DFT results

## CuAu-ordered GaInSb2, +2.4% [100] uniaxial strain, lateral dimensions fixed
GGA-PBEsol results
strain energy: 4.119 meV per atom
uniaxial stress σ (positive in tension): 1.835 GPa

## PdFe3 [Pm-3m, no. 221]
DFT-LDA results
remark: not the ground state; doubtful
density of states within about 0.2 eV of the Fermi energy: 1.754 states/eV per atom
mean Fermi velocity ⟨v_F⟩: 2.507 10⁵ m/s
degree of spin polarisation around E_F: 36.37 %
largest local spin magnetic moment μ_spin: 1.519 μB

## rock-salt TiN [Fm-3m]
DFT-LDA results
volume per atom: 9.1 Å3/atom
experimental value: volume 9.51 Å³/atom (diffraction)

## Sn3STe2 [I4/mmm]
PET-MAD-S 1.6 (machine-learned potential) results
compression modulus: 41 GPa

## AlBiO3 [R3m, no. 160]
GGA-PBEsol results
m_e*: 0.30 m_e

## CsCl-type AuCs
B3LYP results
calculated energy band gap: 1.83 eV
experimental value: optical gap 2.6 eV (CsCl type, 298 K)

## Ni3O2F4 [Pmn21]
RPBE results
remark: not the ground state
density of states within about 0.4 eV of the Fermi energy: 0.515 states/eV per atom
degree of spin polarisation around E_F: -6.65 %
largest local spin magnetic moment μ_spin: 1.281 μB

## KRbCl2 [P4/mmm, no. 123]
PBE+D3(BJ) results
volume per atom: 33.4 Å3/atom

## Be3HgO4 [I-42m]
MACE-MPA-0 (machine-learned potential) results
isotropic shear modulus μ (Hill approximation): 68.50 GPa
Hill Young's modulus E_H: 178.7 GPa
second-order elastic constant C11: 221.0 GPa
second-order elastic constant C12: 123.0 GPa
second-order elastic constant C13: 119.9 GPa
second-order elastic constant C33: 205.1 GPa

## MnLaSi [P4/nmm, no. 129], AFM stacking of FM (100) layers
DFT-LDA results
magnetic moment per atom: 0.00 μB per atom
experimental value: MnLaSi (PbFCl type, P4/nmm): saturation moment per atom 0.08 μB

## Sn3MgO4 [Amm2], -0.8% biaxial strain in the (001) plane
PBE+D3(BJ) results
longest center-to-vertex distance in the O coordination polyhedron: 2.237 angstrom
lattice strain perpendicular to the (001) planes: 0.576 %

## HfCs2S3 [P21/m, no. 11]
HSE06@PBE results
calculated energy band gap: 2.55 eV

## SiGe [F-43m, no. 216], at the lattice parameters of SiSn
r2SCAN meta-GGA results
isotropic shear modulus μ (Hill approximation): 41.34 GPa
Hill Young's modulus E_H: 73.39 GPa
second-order elastic constant C11: 70.94 GPa
second-order elastic constant C12: -5.51 GPa
second-order elastic constant C44: 43.56 GPa
VRH Poisson's ratio: -0.112

## Cd2SeSO8 [Amm2, no. 38]
MACE-MPA-0 (machine-learned potential) results
volume per atom: 14.6 Å3/atom

## InS, free-standing 2D crystal, uniaxially strained by +3% along a shortest lattice vector
GGA-PBEsol results
valence band maximum below the vacuum level: 6.31 eV

## W2SeTe3 [P3m1, no. 156], (0001) in-plane biaxial strain of -0.8%
LDA (VWN) results
calculated direct band gap: 1.049 eV

## WMoP2Br2 [P-6m2]
PBE+D3(BJ) results
formation energy from the elements: 0.06 eV/atom

## wurtzite InP [P63mc]
r2SCAN meta-GGA results
volumetric mass density: 4.706 g/cc
⟨d_NN⟩: 2.555 angstrom
lattice parameter a: 4.167 angstrom
c: 6.842 angstrom
mean P-site bond distance (CN = 4): 2.556 angstrom
experimental value: InP (F-43m): density 4.81 g/cm³; InP (P63mc): a = 4.142, c = 6.801 Å (nanostructure, X-ray diffraction)

## AuLi2KO2 [Ama2, no. 40]
vdW-DF-C09 results
volume per atom: 14.8 Å3/atom

## MoWN2 [P3m1, no. 156], +3.6% [11-20] uniaxial strain, lateral dimensions fixed
GGA-PBEsol results
density of states within about 0.2 eV of the Fermi energy: 0.361 states/eV per atom
uniaxial stress σ (positive in tension): 21.08 GPa

## PtTiSe4, free-standing 2D crystal
GGA-PBE results
valence band maximum below the vacuum level: 5.15 eV

## NbWS4, sheet
r²SCAN+SOC results
electron work function: 6.07 eV

## B2 AlRu
revPBE results
remark: without LO-TO splitting
top zone-centre optical mode: 309 cm⁻¹

## SnGe7S2Se6 [Pm], +1.6% biaxial strain in the (001) plane, other dimensions held
GGA-PBEsol results
orientationally averaged effective hole mass (harmonic average): 0.590 m_e

## TiP [Fm-3m]
MACE-MPA-0 (machine-learned potential) results
aggregate compressional wave velocity V_P: 7.296 km s⁻¹
transverse elastic wave velocity in the polycrystal: 4.522 km s⁻¹
Debye temperature derived from elastic moduli: 602.4 K

## SnAl2SrO6 [R32, no. 155]
HSE06@PBE results
calculated energy band gap: 2.07 eV

## Au2LiCsCl6 [I-4m2, no. 119], under 3 GPa pressure
PBEsol+D3(BJ) results
volume per atom: 24.2 Å3/atom

## GaInN2 [Cm, no. 8], uniaxial strain ε = +1.6% along [100]
GGA-PBE results
volume per atom: 13.9 Å3/atom

## MoWTe4, free-standing 2D crystal, uniaxially strained in-plane by -0.75%, normal to a shortest lattice vector
GGA-PBEsol results
in-plane lateral strain: 0.133 %

## CaBaF2Cl2 [P4mm, no. 99]
GW (G₀W₀@LDA) results
calculated energy band gap: 7.88 eV

## SnHfTe4 [I-4, no. 82], (001) in-plane biaxial strain of -2.4%
PBE0@PBE results
calculated direct band gap: 1.793 eV

## ZrPt2Se6 [P-3m1], -2.4% biaxial strain in the (0001) plane
vdW-DF results
density of states within about 0.2 eV of the Fermi energy: 0.124 states/eV per atom